Simulation summary

Within r²SCAN+U, SnV2TcO8 (C2/m) is found to have a mass density of 5.78 g cm⁻³.

chromium jarosite (Cr3H6KO14S2) was studied in r²SCAN+U, where its theoretical smallest direct gap equals 2.84 eV.

epsilon-FeHO2 was studied in r²SCAN+U, where its largest local moment equals 3.92 μ_B, its magnetization equals 0.00 T and its energy change from FM to the most stable non-FM ordering equals -192.5 meV per magnetic atom. Experimentally, FeHO2 (α (goethite), Pnma) has an ordered moment of 4 μB (for Fe). Experimentally, FeHO2 (α, goethite, Pnma) has a saturation magnetisation of 0.0025 T (298 K, approximate, weak ferromagnetism of antiferromagnet).

Within r2SCAN, Mo2CH (P63/mmc, #194) (NSP calculation) is found to have a ΔHf of 0.07 eV atom⁻¹.

Within r²SCAN+rVV10, Cl2F9Mg2Rb3 (I4/mmm, #139) is found to have a shear modulus of elasticity of 25 GPa and an E of 62 GPa.

Within r2SCAN, O5SrTiZr (Pmn21, #31) is found to have a ΔHf of -3.45 eV atom⁻¹.

Within HSEsol, BaSe4Y2 (P2/m, #10) is found to have a theoretical smallest direct gap of 1.86 eV, a mass density of 4.76 g cm⁻³ and an energy relative to the most stable decomposition products of 56 meV/atom. Experimentally, BaSe4Y2 (CaFe2O4 type, Pnma) has a density of 5.17 g/cm³ (X-ray).

Within PBEsol+DMFT at 600 K with a fixed double counting, paramagnetic, N3Sr3Tc (P63/m, #176) (double counting: fixed, kelvin: 600) is found to have an energy gap from paramagnetic DMFT of 0.0 eV, a largest dynamically screened local magnetic moment along a single axis in the paramagnetic phase (DMFT) of 0.9 μ_B and a maximum instantaneous local moment along a single axis (DMFT) of 1.84 μ_B.

Within r2SCAN, A-site-ordered perovskite Cr4Cu3LaO12 is found to have a largest local moment of 2.11 μ_B, a magnetization of 0.00 T and an energy change from FM to the most stable non-FM ordering of -158 meV per magnetic atom. In experiments on Cr4Cu3LaO12 (Im-3), the ordered moment is 1.6 μB (for Cr, 5 K, neutron powder diffraction).

Within r2SCAN, AsIr2 (Fm-3m, #225) is found to have a ΔHf of -0.04 eV atom⁻¹.

Zr4Cu3 (R-3m) was studied in r2SCAN, where its mass density equals 7.24 g cm⁻³, its energy relative to the most stable decomposition products equals 117 meV/atom, its E_coh equals 4.95 eV atom⁻¹ and its density of states at the Fermi level equals 0.91 per eV per atom.

Within r2SCAN, Fe2IrO6 (P42/mnm, #136) is found to have a theoretical band gap Eg of 0.00 eV.